Calculated properties

When Sc3CuGaAl2Ge2 (space group Amm2) is calculated with GGA-PBEsol, the volume is 16.8 Å3/atom.

We ran GGA-PBEsol on strontium peroxide (SrO₂) (space group Cmcm, No. 63) (biaxial ε∥ = +1%, (001) plane) and found that its volume is 17.3 Å3/atom. Experiment gives unstrained SrO2 (I4/mmm) a volume of 13.76 Å³/atom (diffraction).